Crystal  Space group  Case  Method  Remark  Result  measured
beta-LiPb  -  -  PBE+D3(BJ)  -  elastic tensor component C$_{44}$ 17.62 GPa; Poisson's ratio from the Hill-averaged bulk and shear moduli 0.334; polycrystalline longitudinal sound velocity 2.627 km/s; transverse wave speed c$_{T}$ in a polycrystalline solid 1.313 km/s; elastic-constant Debye temperature T$_{D}$ 158.5 K  -
ZrSi2O6  C222  -  RPBE  -  calculated minimum direct energy gap 5.259 eV  -
RuNbO4  Cmmm  -  SevenNet-0 (machine-learned potential)  -  bulk elastic modulus 219 GPa  -
HfN  P63/mmc  started as P63/mmc  WC  doubtful  average Fermi velocity 5.074 10⁵ m/s  -
MgZnAsI  P3m1  -  GW (G₀W₀@PBE)  -  calculated electronic band gap 1.42 eV  -
Ca3SeTe2  P-6m2  -  PBE  -  elastic tensor component C$_{13}$ 21.28 GPa; elastic tensor component C$_{33}$ 86.92 GPa; elastic tensor component C$_{44}$ 20.92 GPa  -
Ta$_{2}$O$_{5}$  Pbam  +1.12% shear, axes [010] and [100]  HSE06@PBE  -  calculated electronic band gap 4.82 eV  unstrained Ta2O5 (Amm2): band gap 4.0 eV (powder, diffuse reflectance)
CdHgSbCl  P3m1  P = 0.5 GPa  PBE  -  unit-cell edge length a 4.772 Å; unit-cell parameter c 7.053 Å; calculated density 5.614 g/cm³; ⟨d$_{NN}$⟩ 2.734 Å; mean bond length between the Sb site and its 4 nearest neighbours 2.764 Å  -
CoFe  R-3m  -  PBEsol  -  magnetization M 2.09 μ_B/atom  CoFe (CuZn type, Pm-3m): saturation moment per atom 2.35 μB (0 K, ordered state)
BaCu$_{3}$Ga$_{4}$  P4/mmm  (001) in-plane biaxial strain of +1.5%  PET-OMat-S (machine-learned potential)  -  atomic volume 19.6 Å³ per atom  -
Al$_{2}$Cu  P$\bar{3}$m1  (11$\bar{2}$0) in-plane biaxial strain of +4.5%  PBE  -  mean density of states in a window of roughly ±0.2 eV centred on E$_{F}$ 0.269 states/eV per atom; average Fermi velocity 10.37 10⁵ m/s; elastic strain energy 30.80 meV/atom; ⟨σ$_{∥}$⟩ (tension positive) 6.778 GPa  -
WTe$_{3}$O$_{12}$  Pm  at the lattice parameters of WMo$_{3}$O$_{12}$  rVV10  doubtful  mean density of states in a window of roughly ±0.4 eV centred on E$_{F}$ 0.318 states/eV per atom  -